[r2SCAN+rVV10] monoclinic Zn2AuSbO6 in No. 14: volume = 11.7 Å³ per atom
[r2SCAN] orthorhombic Mn4BeAlB4 in No. 51: volume = 9.0 Å³ per atom
[r2SCAN] monoclinic In2Ge in No. 11: volume = 25.7 Å³ per atom
[r2SCAN+rVV10] rhombohedral As7Te7Cl6F in No. 146: volume = 26.8 Å³ per atom
[r2SCAN] hexagonal Ni2Ge in No. 194, NM calculation: volume = 11.5 Å³ per atom
[r2SCAN+U] monoclinic BaSrTiF6 in No. 14: volume = 15.5 Å³ per atom
[r2SCAN] BaCoTe3 in P21/c: volume = 31.2 Å³ per atom
[r2SCAN+U] monoclinic Zn6Fe23O40 in No. 8: volume = 10.9 Å³ per atom
[r2SCAN+U+rVV10] triclinic Bi2FeO5 in No. 1: volume = 13.1 Å³ per atom
[r2SCAN+rVV10] monoclinic ordered BeSnAs1.5P0.5 in No. 5: volume = 21.4 Å³ per atom
[r2SCAN+U] monoclinic Ni3VO5 in No. 8: volume = 10.0 Å³ per atom
[r2SCAN] tetragonal V3CrFe2 in No. 123: volume = 12.8 Å³ per atom
[r2SCAN] Ba3FeTiN4 in P-42m: volume = 22.6 Å³ per atom
[r2SCAN] monoclinic Nb2SiO5 in No. 12: volume = 11.5 Å³ per atom
[r2SCAN] monoclinic VWSi2 in No. 6: volume = 13.5 Å³ per atom
[r2SCAN] monoclinic Tc5RuSb in No. 11, NM calculation: volume = 16.1 Å³ per atom
[r2SCAN] orthorhombic Cd2Sc2O5 in No. 55: volume = 12.2 Å³ per atom
[r2SCAN] monoclinic ZrNbWN5 in No. 12: volume = 13.1 Å³ per atom
[r2SCAN+U] monoclinic Mg2Pd3Ti2O12 in No. 10: volume = 12.2 Å³ per atom
[r2SCAN] trigonal Y2Sc3Ni3 in No. 164: volume = 20.3 Å³ per atom
[r2SCAN] orthorhombic Nb3N in No. 20: volume = 15.0 Å³ per atom
[r2SCAN+rVV10] tetragonal BeAl2Ge2As4 in No. 113: volume = 21.4 Å³ per atom
[r2SCAN] Mn2Ti3N3 in I4/mmm: volume = 10.4 Å³ per atom
[r2SCAN+U] tetragonal Zn3VO5 in No. 88: volume = 11.3 Å³ per atom
[r2SCAN+U+rVV10] monoclinic CuSi2O5 in No. 12: volume = 14.3 Å³ per atom
[r2SCAN] orthorhombic ZrReB3 in No. 63: volume = 10.1 Å³ per atom
[r2SCAN+U+rVV10] triclinic CrVF7 in No. 2: volume = 11.6 Å³ per atom
[r2SCAN+rVV10] tetragonal Au2CmBr5 in No. 87: volume = 31.2 Å³ per atom
[r2SCAN+D4] rhombohedral ScOBr in No. 166: volume = 17.9 Å³ per atom [measured: ScOBr (Pmmn): volume = 20.36 Å³/atom (293 K, diffraction)]
[r2SCAN] tetragonal Y2Fe2Pd in No. 139: volume = 20.1 Å³ per atom
[r2SCAN+rVV10] OsSe6 in P-1: volume = 22.1 Å³ per atom
[r2SCAN] monoclinic SrScO in No. 10: volume = 26.7 Å³ per atom